DFT results

GaTaC2 (P63mc) by rSCAN -> mean electron effective mass 0.40 electron masses
cubic strontium titanate, +1.2% uniaxial deformation along [110] by DFT (r2SCAN) -> mean electron effective mass 0.61 electron masses [observed: SrTiO3 (Pm-3m): electron mass = 1.5 mₑ (a cyclotron mass, at a low temperature, by quantum oscillations, on electron-doped single crystals)]
CsAg3O2 (P-3m1) by DFT (PBE) -> mean electron effective mass 1.28 electron masses
SrPbZr2O6 (Pmm2), -3.6% uniaxial deformation along [010] by DFT (PBE) (remark: doubtful: the result may have an error that comes from the set-up or the analysis) -> mean electron effective mass 1.07 electron masses
Sn2PtS5Se (P3m1), -0.5% uniaxial deformation along [0001] by DFT (LDA) -> mean electron effective mass 0.35 electron masses
Ge2Si (Imm2), pressurized to 2 GPa by GFN1-xTB (tight binding) (remark: doubtful: the gap is so narrow that the bands may be inverted) -> mean electron effective mass 0.28 electron masses
Na2Hf3Cl8 (R3m), (11-20) plane strained biaxially by +3% by DFT (r2SCAN) -> mean electron effective mass 1.17 electron masses
Ge2Ga2O5 (P-3m1) by DFT (LDA) -> mean electron effective mass 0.97 electron masses